We ran Boltzmann equation in r2SCAN+U on Ca2Fe3Sb(PO4)6 [#146] and found that its share of the lattice thermal conductivity that is tunnelling between modes at 300 K by the Boltzmann equation in r2SCAN+U is 59.56 % and its mean width of the phonons, as a share of their frequency, in r2SCAN+U at 300 K is 6.3 %.
When Ag2ZnSiTe4 [#121] is calculated with r²SCAN, the bulk modulus is 47 GPa.
When ZnGaGeN3 [#20] is calculated with Boltzmann equation in the hybrid HSE06, the share of the lattice thermal conductivity that is tunnelling between modes at 300 K by the Boltzmann equation in HSE06 is 0.50 %, the ratio of the best direction's lattice thermal conductivity to the worst's at 300 K by the Boltzmann equation in HSE06 is 1.16, the lattice thermal conductivity in HSE06 at 300 K in the worst direction is 70.2 W/(m K), the mean width of the phonons, as a share of their frequency, at 300 K by the Boltzmann equation in HSE06 is 0.45 % and the mean lattice thermal conductivity at 300 K by the Boltzmann equation in HSE06 is 75.18 W/(m K).
When chalcopyrite TlAgS2 is calculated with r²SCAN, the bulk modulus is 54 GPa.
We ran r²SCAN on the (211) surface of Ta2VRh [#225] and found that its work function is 4.00 eV.
When PdWO4 [Pnma] is calculated with r2SCAN+U, the energy of formation is -1.53 eV/atom.
When Cs2GeCl2F2 [#62] is calculated with r2SCAN+rVV10, the computed band gap is 4.87 eV.
When Cs2RbAg2GaS4 [#14] (temperature: 300) is calculated with Boltzmann equation in r2SCAN+rVV10, the mean lattice thermal conductivity at 300 K by the Boltzmann equation in r2SCAN is 0.29 W/(m K), the lattice thermal conductivity in its worst direction at 300 K by the Boltzmann equation in r2SCAN is 0.24 W/(m K), the ratio of the best direction's lattice thermal conductivity to the worst's at 300 K by the Boltzmann equation in r2SCAN is 1.31, the mean width of the phonons, as a share of their frequency, in r2SCAN with dispersion forces at 300 K is 6.3 % and the share of the lattice thermal conductivity that is tunnelling between modes in r2SCAN with dispersion forces at 300 K is 55 %.
When ZnAl2GeSb4 [#121] is calculated with r2SCAN+rVV10, the volume is 28.7 Å³/atom.
When the (0001) surface of ScIrS3 [R-3] is calculated with r²SCAN, the surface energy is 0.29 J/m2.
We ran HSE06 on scandium niobate [#109] and found that its computed band gap is 4.18 eV. In the lab, ScNbO4 (P2/c) shows an optical gap of 4.8 eV (from a fit with excitons, not a Tauc plot, at room temperature, by diffuse reflectance, on a powder).
We ran r2SCAN+rVV10 on the (10-1) surface of ordered Rb2Te1.5S1.5 [#1] and found that its surface energy is 0.30 J/m2.
When Na4SnGeBr2Cl6 [Pm] is calculated with r2SCAN+rVV10, the density is 3.09 g/cm³, the energy above competing phases is 40 meV/atom and the cohesive energy is 3.21 eV/atom.
When BeAlAsTe [#25] is calculated with r²SCAN, the shear modulus is 42 GPa and the Young's modulus is 103 GPa.
When Na3AgGaVO4 [#160] is calculated with r²SCAN, the density is 4.91 g/cm³, the energy above competing phases is 130 meV/atom, the cohesive energy is 4.24 eV/atom and the states at Fermi level is 0.15 per eV per atom.
When vanadium monoxide [#59] is calculated with HSE06, on the structure from r2SCAN+U, the electronic permittivity in HSE06 is 5.51.